ZrNi2Sn in Fm-3m
functional: WC
V/N: 15.2 A^3/atom
measured: volume = 15.38 Å³/atom (diffraction)